DFT results

Compound & Symmetry & Theory & Remark & Calculated band gap [eV] & expt. \\
\hline
SrB2Se4 & R-3 & hybrid DFT (HSE06) & - & 3.2 & - \\
PtSmP & P-6m2, #187 & hybrid DFT (HSE06) & 4f levels left out & 0.0 & - \\
ZrBa4O6 & R-3c, #167 & hybrid DFT (HSE06) & - & 4.6 & - \\
Co2ClF3 & C2/m & hybrid DFT (HSE06) & - & 4.7 & - \\
Al2Ag2Ba & I4/mmm, #139 & DFT (r2SCAN) & - & 0.0 & - \\
Ce2H2IBr3 & P3m1, #156 & hybrid DFT (HSE06) & - & 4.1 & - \\
BN (boron nitride) & P63/mmc, #194 & hybrid DFT (HSE06) & - & 4.8 & band gap 5.97 eV (hexagonal, bulk) \\
Sn2Cs3GeBr9 & P-3m1, #164 & hybrid DFT (HSE06) & - & 0.8 & - \\
Pd2Sr2Si & Fdd2, #43 & hybrid DFT (HSE06) & - & 0.0 & - \\
Mg2Ti3VS8 & Cm & DFT (r2SCAN) & - & 0.0 & - \\
CrFeGe & P-3m1 & hybrid DFT (HSE06) & - & 0.0 & - \\
Hf3FePt12 & P4/mmm & DFT (r2SCAN) & - & 0.0 & - \\
LiCmTi2O6 & Pmc21, #26 & hybrid DFT (HSE06) & - & 4.2 & - \\
NbTmSr2O6 & Imm2, #44 & hybrid DFT (HSE06) & 4f levels left out & 4.5 & - \\
K4(O2)F6 & P-1 & hybrid DFT (HSE06) & - & 1.4 & - \\
CrBiO4 & Cmmm, #65 & hybrid DFT (HSE06) & - & 1.2 & - \\
La2Pb4O7 & P-1, #2 & hybrid DFT (HSE06) & - & 3.1 & - \\
AmAgCs2Cl6 & Fm-3m, #225 & hybrid DFT (HSE06) & - & 2.5 & - \\
CdCs2Cl2F2 & I4/mmm, #139 & hybrid DFT (HSE06) & - & 5.3 & - \\
C10H9ClO2 & P-1, #2 & hybrid DFT (HSE06) & - & 3.5 & - \\
GdIrH3 & Cmcm & hybrid DFT (HSE06) & - & 0.0 & - \\
Al2Pd4YLa & P-6m2, #187 & DFT (r2SCAN) & - & 0.0 & - \\
C11H8BrN3O & P-1, #2 & hybrid DFT (HSE06) & - & 3.4 & - \\
Cr2DySi2 & I4/mmm, #139 & DFT (r2SCAN) & 4f levels left out & 0.0 & - \\
Zn11Mg2 & Pm-3, #200 & DFT (r2SCAN) & - & 0.0 & - \\
La4Sb2PN2 & C2/m & r2SCAN+rVV10 & - & 0.0 & - \\
PdInTaO6 & P42nm & hybrid DFT (HSE06) & - & 2.5 & - \\
In5Pd2Sr & Immm, #71 & DFT (r2SCAN) & - & 0.0 & - \\
InZnLa & P63mc, #186 & DFT (r2SCAN) & - & 0.0 & - \\
vanadium(IV) oxide(B) & - & hybrid DFT (HSE06) & - & 0.7 & band gap 0.6 eV (give or take 0.1, in a phase that strain holds, at an unstated temperature, by infrared spectroscopy and ellipsometry, on a twinned crystal) \\
AgInS2 & Pmn21 & hybrid DFT (HSE06) & - & 0.1 & AgInS2 (chalcopyrite, I-42d): band gap 1.91 eV (300 K, direct, unpolarised light, photoconductivity) \\
AgGeSiP3 & Cm, #8 & hybrid DFT (HSE06) & - & 0.3 & - \\